compound & symmetry & case & theory & remark & result & lab value \\
\hline
ZrTiSi₂ & Pmn2₁ & (010) slab, 20.1 Å slab & GGA-PBEsol & - & surface energy 2.7 J/m2 & - \\
InGa₃Al₂N₆ & P3m1 & neutral antisite In on the Ga sublattice (InGa) (site 1 of 3), supercell size: 36 atoms, reference: pure elements & PET-OMat-S (machine-learned potential) & - & defect formation energy 1.4 eV & - \\
KAgBr₂ & P-3m1 & - & SevenNet-l3i5 (machine-learned potential) & - & volume 31 Å³/atom & - \\
rutile MgF₂ & - & - & DFT-LDA & - & computed widest gap near the Fermi level 6.662 eV; computed gap between filled and empty levels 6.662 eV & band gap 12.0 eV \\
NbNO & I4₁md & (100) slab, 3.9 Å slab & GGA-PBE & - & electron affinity 4.9 eV & - \\
Mg₃Zn₂O₅ & C2/m & (100) slab, 4.3 Å slab & DFT-LDA & doubtful: it includes the strain energy of another functional's geometry & surface energy 3.1 J/m2 & - \\
NbVC & P3m1 & (11-20) surface, 4.5 Å film & r²SCAN & - & mean distance to the nearest neighbour 2.018 Å; distance between the film's outermost nuclei 2.954 Å; shortest distance between two atoms 1.965 Å & - \\
Pb₃Hf₂TiO₉ & P3m1 & - & GGA-PBEsol & - & mean electronic relative permittivity 6.575; long-wavelength refractive index (mean over directions) 2.564; birefringence (extraordinary less ordinary index) -0.070 & - \\
Pt₂Al₃ & P-3m1 & Ge on the Al site (GeAl) (11-fold site), 1/18 substitution & r²SCAN & - & lattice constant a 4.211 Å; lattice constant c 5.191 Å; mean distance from the doped site to its 11 nearest neighbours 2.820 Å; change in volume per atom 0.203 % & - \\
In₂AlAs₃ & I-4m2 & (100) slab, 10.5 Å slab & GGA-PBEsol & - & surface energy 0.6 J/m2 & - \\
Al₂AsBi & R3m & (11-20) slab, 8.4 Å slab & r²SCAN & - & electron affinity 4.0 eV & - \\
TaCo₂Al & P4/mmm & (110) slab, 7.9 Å slab & r²SCAN & - & work function 4.6 eV & - \\
Ga₂AlP₃ & P3m1 & (11-20) slab, 3.9 Å slab & HSE06@PBE & - & computed band gap 2.7 eV & - \\
Sr₂GaSbO₆ & P4/mbm & Si on the Ga site (SiGa), 1/4 substitution & GGA-PBEsol & - & computed widest gap near the Fermi level 0.556 eV; computed gap between filled and empty levels 0.000 eV & undoped Sr2GaSbO6 (B-site ordered tetragonal double perovskite, I4/m): band gap 3.83 eV (powder, 300 K, diffuse reflectance) \\
CaH2O2 & P-3m1 & sheet, 2 layers & r²SCAN+D3(BJ) & - & hole mass (harmonic mean over directions) 1.302 m_e & - \\
HfZr2NbN4 & P-6m2 & (11-20) surface, 4.6 Å film & GGA-PBEsol & - & computed band gap 0.0 eV & - \\